Computed values

| Compound | Space group | Case | Method | Remark | Result | experimental value |
|---|---|---|---|---|---|---|
| ZrTiN | #59 | - | HISS | - | density of states within about 0.4 eV of the Fermi level 0.488 states/eV per atom; shear modulus (Hill average) 102.9 GPa; Young's modulus (Hill average) 258.3 GPa; Poisson's ratio (Hill average) 0.255 | - |
| Y2GeAs | Cmcm | (001) surface, 6.0 Å film | r²SCAN | - | density of states within about 0.2 eV of the Fermi level 0.628 states/eV per atom | - |
| Ta2PdSe6 | #12 | - | vdW-DF2 | - | density of states within about 0.4 eV of the Fermi level 0.175 states/eV per atom | - |
| α-AgAlO2 | - | substitutional phosphorus on the oxygen site, sublattice concentration 1/26 | LDA | - | calculated widest gap near the Fermi level 0.561 eV; calculated gap between filled and empty levels 0.000 eV | undoped AgAlO2 (3-layer polytype, R-3m): band gap 3.2 eV (powder, diffuse reflectance) |
| RhPoBr | C2/m | sheet, 1 layer | optB88-vdW | - | ionization energy 5.20 eV | - |
| VCrFeSi | F-43m | - | r²SCAN | doubtful | net magnetic moment 0.25 μB/atom | - |
| Mn5Ir(10-10) | #189 | 15.1 Å slab | r²SCAN | - | density of states within about 0.2 eV of the Fermi level 1.087 states/eV per atom | - |
| MgHgZnS3 | P3m1 | Sb substituting for Hg (site 2 of 2), 1 in 6 | GGA-PBEsol | doubtful: the moment doesn't fit the electron count, so bands are partly filled on this k-mesh | net spin moment of the cell 0.765 μB; largest spin moment on one atom 0.059 μB | - |
| MgTl2SiTe4 | #121 | - | PET-OMat-S (machine-learned potential) | - | formation energy -0.41 eV/atom | - |
| HfPt3Pd4 | #71 | - | r²SCAN | - | volume 15.5 Å³/atom | - |
| Nb2Cr3Co | #166 | neutral cobalt on the niobium site, 24-atom cell, μi = μi(pure element) | GGA-PBEsol | - | formation energy 0.87 eV | - |
| Nb2Pt(101) | #140 | 6.0 Å slab | r²SCAN | - | density of states within about 0.2 eV of the Fermi level 1.074 states/eV per atom | - |